Simulation summary

| crystal | space group | case | theory | result | expt. |
|---|---|---|---|---|---|
| Cu$_2$O(SeO$_3$) (copper oxyselenite) | P2$_1$3 | - | DFT-r2SCAN | magnetisation μ$_{0M}$ 0.13 T | saturation moment per atom = 0.1429 μB (single crystal, 2 K, SQUID magnetometry) |
| Pd3Au3Ga2 | P-62m | - | DFT-r2SCAN | bulk modulus B$_0$ 155 GPa | - |
| AgPuI4 | P2/m | - | r2SCAN+rVV10 | b-axis electron effective mass 45 m₀ | - |
| ZrTaAlC | P-3m1 | - | DFT-r2SCAN | unscreened free-carrier plasma energy ħω_p 3.35 eV; lowest bare plasma energy over all polarisations 2.46 eV; lowest-energy plasmon 18.78 eV; percentage of solar radiation absorbed by an opaque slab 49 %; T$_{vis}$ of a 10 nm film 31 %; width of the hyperbolic region 0.00 eV | - |
| Ag(NH$_3$)I | P2$_1$/m | - | r2SCAN+rVV10 | computed band gap E$_g$ 2.43 eV | - |
| Zr$_3$VRu$_4$ | P4/mmm | - | DFT-r2SCAN | atomic volume 16.4 Å³/atom | - |
| Cs8At3Cl4 | C2/m | - | r2SCAN+rVV10 | ⟨q$_{Bader}$⟩(Cs) 0.79 e; ⟨q$_{Bader}$⟩(At) -0.79 e; ⟨q$_{Bader}$⟩(Cl) -0.88 e | - |
| Zr$_3$NiIr$_2$Ga$_3$ | P$\bar{6}$2m | 193Ir Mössbauer spectroscopy | DFT-r2SCAN | iridium isomer shift referenced to metallic iridium 1.38 mm/s | - |
| La$_2$RhP | Amm2 | - | DFT-r2SCAN | ρλ figure of merit along the worst transport axis 268 ×10⁻¹⁶ Ω m² | - |
| Ta$_2$CSb$_2$ | R$\bar{3}$m | - | r2SCAN+rVV10 | unscreened free-carrier plasma energy ħω_p 5.26 eV; lowest bare plasma energy over all polarisations 1.11 eV; lowest-energy plasmon 18.85 eV; percentage of solar radiation absorbed by an opaque slab 42 %; T$_{vis}$ of a 10 nm film 22 %; width of the hyperbolic region 0.33 eV | - |
| CoNi$_6$Pd | P4/mmm | - | DFT-r2SCAN | Co 3d PDOS per atom integrated over occupied states 7.7; Co 3d-band center vs. E$_F$ (occupied states) -3.27 eV; Ni 3d PDOS per atom integrated over occupied states 8.8; Ni 3d-band center vs. E$_F$ (occupied states) -2.32 eV; Pd 4d PDOS per atom integrated over occupied states 9.3; Pd 4d-band center vs. E$_F$ (occupied states) -3.67 eV | - |
| tetragonal triuranium silicide | - | - | DFT-r2SCAN | imaginary part of the interband dielectric function at 3 eV 23; imaginary part of the interband dielectric function at 5 eV 14 | - |
| PrRuGe | P4/nmm | - | DFT-r2SCAN | CIE L* 76; CIE a* -6; b* value 5; CIELAB chroma C* 7 | - |
| Sr2Ni5B4 | C2/m | - | DFT-r2SCAN | ⟨q$_{Bader}$⟩(Sr) 1.33 e; ⟨q$_{Bader}$⟩(Ni) -0.16 e; ⟨q$_{Bader}$⟩(B) -0.47 e | - |
| C$_7$H$_8$Cl$_2$O$_4$ | C2 | - | DFT-HSE06 | computed smallest direct gap 5.34 eV; computed E$_{gap}$ with SO coupling 5.31 eV | - |
| KNiBr$_3$ | P6$_3$/mmc | - | r2SCAN+U+rVV10 | computed band gap E$_g$ 2.64 eV | - |
| LaMg$_2$PtIn | I4mm | - | DFT-r2SCAN | electric field gradient (EFG) V$_{zz}$ at lanthanum nuclei 9.62 ×10²¹ V/m²; EFG asymmetry parameter η at the La site 0.00; magnitude of e²qQ/h at the La site 47.9 MHz; highest pure quadrupole resonance frequency of lanthanum 10.3 MHz; electric field gradient (EFG) V$_{zz}$ at magnesium nuclei 0.82 ×10²¹ V/m²; EFG asymmetry parameter η at the Mg site 0.64 | - |
| Fr2YbF4 | I4/mmm | - | DFT-r2SCAN | volume-normalised absorption cross-section of a small spherical particle in water over 400–700 nm 3.2 μm²/μm³; volume-normalised absorption cross-section of a small spherical particle in water over 700–1350 nm 2.6 μm²/μm³ | - |
| Al2Se5 | C2/m | - | r2SCAN with spin–orbit coupling | valence-band spin splitting Δ$_v$ 0.00 meV; k-linear spin-splitting coefficient of the valence band 0.00 eV Å; spin splitting Δ$_{CB}$ 0.00 meV; linear spin-splitting coefficient of the conduction band 0.00 eV Å | - |
| delafossite silver chromite | - | - | r2SCAN+U | total magnetic moment per atom 0.00 μ_B/atom | - |
| C12H10Br2N2Zn | P-1 | - | r2SCAN+rVV10 shifted to the HSE06 gap | RI (long-wavelength limit) 1.92; optical dielectric constant 3.68; real part of the complex refractive index at 589 nm 2.06; zero-frequency electronic birefringence Δn(0) 0.535; birefringence at a wavelength of 589 nm 0.763; direct absorption onset at α = 1 μm⁻¹ 2.97 eV | - |
| InTi$_3$S$_6$ | R$\bar{3}$ | - | DFT-r2SCAN | real relative permittivity (n² − k²) at 633 nm 5.7; dielectric loss factor ε″ at 633 nm wavelength 10 | - |
| AgMnOTe | P4/nmm | - | DFT-r2SCAN | width of the hyperbolic region 1.21 eV; mean interband ε″ (800–2500 nm) 3.7 | - |
| Li$_4$(OH)$_3$Br | P2$_1$/m | - | DFT-HSE06 | computed band gap E$_g$ 6.19 eV | - |